Relaxed structures from a DFT study of Co on Zn's site in ZnInGaO4 (R3m); ordered model

They can include metastable forms, forms that only their symmetry keeps from distorting, and reference structures, such as a clean host or a free molecule. Many lattices were held, and may come from another functional.

A supercell with the defect (1 Co, 9 Ga, 9 In, 36 O and 8 Zn atoms, charge +1, net moment 4 μB), relaxed in r2SCAN:
63
Lattice="-4.9757 -8.6182 0 -9.9514 0 0 3.3171 -3.8303 -8.603" pbc="T T T"
Zn -3.337 -9.574 -8.599
Co -6.608 -3.867 -8.517
O -1.671 -10.611 -8.078
O -5.018 -4.747 -8.123
O 1.701 -4.731 -8.082
O -8.291 -10.53 -8.049
O -4.988 -10.53 -8.043
O -6.64 -7.658 -8.044
O -3.311 -7.66 -8.046
O -0.001 -7.654 -8.048
O -1.654 -4.785 -8.047
O -6.622 -3.85 -6.196
Ga -11.612 -10.538 -6.053
Ga -8.297 -10.536 -6.079
Ga -4.98 -10.531 -6.071
O -9.97 -9.583 -6.13
O -6.638 -9.574 -6.082
O -3.308 -9.583 -6.121
Ga -9.957 -7.66 -6.077
Ga -6.633 -7.66 -6.069
Ga -3.318 -7.662 -6.069
O -8.293 -6.688 -6.117
O -4.974 -6.681 -6.14
O -1.666 -6.706 -6.077
Ga -1.662 -4.791 -6.075
O -3.339 -3.847 -6.132
O 0.008 -3.837 -6.104
Ga -8.299 -4.79 -6.044
Ga -4.968 -4.794 -6.011
O -9.942 -7.667 -4.132
O -6.609 -7.657 -4.109
O -3.35 -7.675 -4.109
O -8.272 -4.776 -4.115
O -4.99 -4.79 -4.095
O -1.667 -4.775 -4.125
O -6.638 -1.943 -4.124
O -3.323 -1.926 -4.132
O 0.007 -1.9 -4.11
In -9.948 -9.58 -3.055
In -11.61 -6.702 -3.065
In -13.265 -9.581 -3.029
In -6.636 -9.578 -3.044
In -8.29 -6.703 -3.044
In -4.975 -6.707 -2.994
In -9.952 -3.828 -3.044
In -6.633 -3.831 -2.995
In -3.316 -3.827 -3.03
O -11.605 -8.617 -1.997
O -8.288 -8.62 -1.992
O -6.637 -5.752 -1.963
O -9.951 -5.744 -1.997
O -3.31 -5.747 -1.974
O -8.297 -2.868 -1.97
O -4.969 -2.864 -1.978
O -1.655 -2.863 -1.978
O -4.972 -8.629 -1.868
Zn -11.577 -8.595 -0.028
Zn -8.311 -8.597 -0.025
Zn -13.258 -5.74 -0.005
Zn -9.955 -5.738 -0.022
Zn -8.294 -2.904 -0.004
Zn -4.975 -2.867 -0.011
Zn -1.658 -2.883 -0.012

A supercell with the defect (1 Co, 25 Ga, 25 In, 100 O and 24 Zn atoms, charge +1, net moment 4 μB), relaxed in r2SCAN:
175
Lattice="-8.2929 -4.7879 8.603 0 9.5758 8.603 -8.2929 4.7879 -8.603" pbc="T T T"
Co -8.259 4.768 -8.522
O -8.275 4.778 -6.2
Ga -9.954 3.833 -6.045
Ga -6.624 3.824 -6.024
Ga -8.296 6.704 -6.045
O -9.926 3.845 -4.117
O -6.651 3.84 -4.104
O -8.293 6.674 -4.117
In -13.265 1.917 -3.054
In -3.319 1.916 -3.058
In -8.293 10.529 -3.054
In -9.947 1.915 -3.035
In -6.636 1.912 -3.024
In -11.61 4.791 -3.035
In -8.293 4.788 -2.984
In -4.974 4.79 -3.024
In -9.955 7.659 -3.035
In -6.632 7.657 -3.035
O -11.607 2.874 -1.986
O -8.294 2.865 -1.967
O -4.974 2.872 -1.981
O -9.959 5.75 -1.969
O -6.628 5.75 -1.967
O -8.292 8.615 -1.986
Zn -13.228 0.014 -0.023
Zn -3.344 0.017 -0.019
Zn -11.607 2.876 -0.011
Zn -8.295 2.866 0.011
Zn -4.985 2.878 -0.006
Zn -1.686 2.888 -0.019
Zn -9.958 5.75 0.008
Zn -6.63 5.751 0.011
Zn -8.294 8.614 -0.011
Zn -6.627 11.448 -0.023
O -13.276 1.913 0.55
O -9.96 1.905 0.554
O -6.631 1.907 0.556
O -3.32 1.917 0.556
O -11.621 4.786 0.554
O -8.294 4.789 0.551
O -4.967 4.79 0.556
O -9.956 7.67 0.554
O -6.63 7.673 0.554
O -8.295 10.541 0.55
Ga -11.605 -0.967 2.527
Ga -8.291 -0.962 2.533
Ga -4.978 -0.963 2.53
O -13.286 -0.019 2.464
O -9.953 -0.006 2.514
O -6.632 -0.004 2.514
O -3.305 -0.01 2.486
Ga -13.275 1.911 2.523
Ga -9.955 1.912 2.525
Ga -6.634 1.913 2.528
Ga -3.317 1.915 2.528
O -14.948 2.864 2.47
O -11.619 2.867 2.506
O -8.295 2.87 2.5
O -4.973 2.871 2.51
O -1.644 2.867 2.486
Ga -14.933 4.792 2.527
Ga -11.614 4.786 2.524
Ga -8.294 4.789 2.525
Ga -4.974 4.789 2.528
Ga -1.655 4.793 2.53
O -13.275 5.745 2.511
O -9.955 5.747 2.5
O -6.633 5.749 2.5
O -3.312 5.746 2.514
Ga -13.27 7.662 2.528
Ga -9.952 7.665 2.524
Ga -6.633 7.665 2.525
Ga -3.313 7.662 2.533
O -11.612 8.624 2.511
O -8.292 8.629 2.506
O -4.971 8.623 2.514
Ga -11.617 10.537 2.527
Ga -8.293 10.541 2.523
Ga -4.965 10.534 2.527
O -9.954 11.514 2.47
O -6.627 11.516 2.464
O -8.291 -0.961 4.489
O -4.967 -0.953 4.483
O -11.625 -0.95 4.478
O -13.282 1.902 4.469
O -9.954 1.916 4.476
O -6.634 1.916 4.479
O -3.308 1.91 4.476
O -14.928 4.771 4.478
O -11.608 4.783 4.475
O -8.293 4.788 4.475
O -4.977 4.787 4.479
O -1.658 4.777 4.483
O -13.265 7.659 4.483
O -9.947 7.661 4.475
O -6.636 7.662 4.477
O -3.313 7.661 4.489
O -11.596 10.542 4.478
O -4.99 10.543 4.478
O -8.289 10.552 4.469
In -9.952 0.004 5.548
In -11.609 2.871 5.549
In -13.262 5.74 5.545
In -11.602 8.616 5.545
In -8.291 8.618 5.549
In -4.979 8.616 5.548
In -8.29 -2.868 5.583
In -6.635 0.004 5.554
In -8.293 2.875 5.553
In -4.978 2.874 5.553
In -9.948 5.743 5.551
In -6.637 5.745 5.553
In -3.321 5.744 5.554
In -14.917 8.612 5.569
In -1.661 8.614 5.583
O -9.958 -1.911 6.619
O -6.631 -1.914 6.629
O -11.607 0.961 6.62
O -8.295 0.96 6.615
O -4.978 0.961 6.619
O -13.264 3.827 6.616
O -9.952 3.83 6.616
O -6.636 3.831 6.617
O -3.321 3.831 6.619
O -14.923 6.695 6.616
O -11.607 6.701 6.611
O -8.293 6.704 6.616
O -4.978 6.704 6.615
O -1.658 6.7 6.629
O -13.259 9.576 6.617
O -9.947 9.573 6.616
O -6.636 9.571 6.62
O -3.324 9.579 6.619
Zn -6.631 -1.907 8.595
Zn -11.604 0.964 8.595
Zn -8.295 0.973 8.583
Zn -4.984 0.962 8.593
Zn -13.256 3.827 8.591
Zn -9.946 3.832 8.588
Zn -6.638 3.833 8.589
Zn -3.325 3.835 8.594
Zn -11.591 6.692 8.579
Zn -8.291 6.697 8.588
Zn -4.99 6.698 8.583
Zn -1.664 6.696 8.595
Zn -9.943 9.567 8.591
Zn -6.637 9.567 8.595
O -8.32 -2.946 9.122
O -14.973 8.645 9.078
O -1.609 8.678 9.123
O -9.941 -0.001 9.161
O -6.649 -0.003 9.159
O -11.602 2.876 9.164
O -8.292 2.876 9.167
O -4.981 2.876 9.162
O -9.946 5.742 9.167
O -6.636 5.743 9.167
O -13.257 5.752 9.158
O -3.322 5.76 9.159
O -11.61 8.605 9.158
O -8.291 8.61 9.164
O -4.969 8.61 9.161
O -8.294 0.969 11.137
Ga -8.292 2.881 11.142
O -9.948 3.831 11.131
O -6.636 3.831 11.133
Ga -9.94 5.739 11.143
Ga -6.641 5.741 11.142
O -11.596 6.695 11.139
O -8.291 6.7 11.131
O -4.986 6.698 11.137
O -8.292 2.892 13.114
O -9.929 5.733 13.117
O -6.65 5.735 13.114
O -8.284 4.783 15.343

A supercell with the defect (1 Co, 9 Ga, 9 In, 36 O and 8 Zn atoms, charge +1, net moment 4 μB), relaxed in HSE06:
63
Lattice="-4.9688 -8.6062 0 -9.9376 0 0 3.3125 -3.825 -8.6122" pbc="T T T"
Co -6.603 -3.863 -8.526
O -1.665 -10.605 -8.081
O -5.02 -4.733 -8.135
O 1.708 -4.72 -8.091
O -8.278 -10.515 -8.048
O -4.979 -10.515 -8.043
O -6.629 -7.646 -8.044
O -3.305 -7.65 -8.047
O 0 -7.645 -8.048
O -1.65 -4.778 -8.048
O -6.613 -3.846 -6.197
Ga -11.595 -10.521 -6.052
Ga -8.285 -10.521 -6.082
Ga -4.971 -10.516 -6.073
O -9.956 -9.57 -6.126
O -6.627 -9.56 -6.081
O -3.301 -9.57 -6.12
Ga -3.312 -7.651 -6.071
Ga -9.942 -7.649 -6.08
Ga -6.622 -7.648 -6.071
O -8.28 -6.676 -6.116
O -4.965 -6.669 -6.139
O -1.664 -6.697 -6.077
Ga -1.659 -4.785 -6.078
O -3.336 -3.844 -6.132
O 0.012 -3.832 -6.103
Ga -8.287 -4.783 -6.037
Ga -4.961 -4.788 -6.012
O -9.927 -7.655 -4.135
O -3.346 -7.666 -4.109
O -6.598 -7.648 -4.11
O -8.259 -4.77 -4.114
O -4.983 -4.783 -4.098
O -1.662 -4.769 -4.129
O -6.629 -1.942 -4.125
O -3.317 -1.924 -4.135
O 0.008 -1.896 -4.11
In -9.933 -9.567 -3.067
In -6.626 -9.565 -3.051
In -11.592 -6.693 -3.075
In -8.277 -6.695 -3.051
In -9.937 -3.823 -3.052
In -13.245 -9.568 -3.032
In -4.967 -6.699 -3.002
In -6.621 -3.826 -3.004
In -3.31 -3.823 -3.041
O -11.585 -8.605 -2.012
O -8.276 -8.608 -2.007
O -9.936 -5.736 -2.01
O -6.625 -5.745 -1.978
O -3.304 -5.738 -1.991
O -8.283 -2.866 -1.984
O -4.96 -2.86 -1.992
O -1.652 -2.86 -1.994
O -4.965 -8.617 -1.869
Zn -11.56 -8.582 -0.035
Zn -8.299 -8.583 -0.033
Zn -13.238 -5.733 -0.013
Zn -9.939 -5.73 -0.026
Zn -6.642 -5.737 -0.002
Zn -8.281 -2.899 -0.011
Zn -4.967 -2.864 -0.017
Zn -1.654 -2.881 -0.02

A supercell with the defect (1 Co, 9 Ga, 9 In, 36 O and 8 Zn atoms, charge +1, net moment 4 μB), relaxed in PBEsol:
63
Lattice="-4.9748 -8.6167 0 -9.9497 0 0 3.3166 -3.8296 -8.5971" pbc="T T T"
Zn -3.328 -9.57 -8.59
Zn -4.976 -6.714 -8.591
Co -6.644 -3.841 -8.535
O -1.643 -10.604 -8.081
O 1.707 -4.756 -8.09
O -5.026 -4.737 -8.085
O -8.284 -10.527 -8.046
O -4.978 -10.532 -8.041
O -6.635 -7.661 -8.041
O -3.308 -7.655 -8.043
O 0.002 -7.655 -8.044
O -1.653 -4.786 -8.045
O -6.64 -3.838 -6.194
Ga -8.293 -10.534 -6.076
Ga -4.973 -10.531 -6.067
O -9.967 -9.583 -6.124
O -6.632 -9.576 -6.077
O -3.301 -9.582 -6.13
Ga -9.953 -7.66 -6.071
Ga -6.63 -7.661 -6.067
Ga -3.315 -7.661 -6.065
O -8.29 -6.688 -6.11
O -4.972 -6.687 -6.132
O -1.664 -6.707 -6.07
Ga -1.659 -4.792 -6.071
O -3.331 -3.844 -6.124
O 0.014 -3.839 -6.109
Ga -11.607 -10.534 -6.039
Ga -8.296 -4.792 -6.03
Ga -4.973 -4.789 -6.037
O -9.939 -7.667 -4.123
O -6.612 -7.658 -4.105
O -3.348 -7.679 -4.102
O -8.272 -4.777 -4.101
O -4.996 -4.784 -4.108
O -1.659 -4.776 -4.122
O -6.639 -1.938 -4.11
O -3.324 -1.921 -4.129
O 0.012 -1.901 -4.105
In -11.606 -6.702 -3.061
In -13.262 -9.579 -3.013
In -9.947 -9.578 -3.045
In -6.638 -9.579 -3.05
In -8.288 -6.704 -3.034
In -4.975 -6.699 -3.01
In -9.949 -3.828 -3.034
In -6.63 -3.83 -2.992
In -3.317 -3.828 -3.043
O -11.603 -8.614 -1.986
O -8.283 -8.621 -1.985
O -6.629 -5.752 -1.959
O -9.949 -5.746 -1.991
O -3.31 -5.744 -1.984
O -8.295 -2.867 -1.96
O -4.964 -2.867 -1.978
O -1.656 -2.864 -1.983
O -4.98 -8.622 -1.865
Zn -11.588 -8.601 -0.017
Zn -8.305 -8.601 -0.019
Zn -13.245 -5.736 -0.015
Zn -9.945 -5.741 -0.02
Zn -11.602 -2.89 -0.018
Zn -4.97 -2.869 -0.012
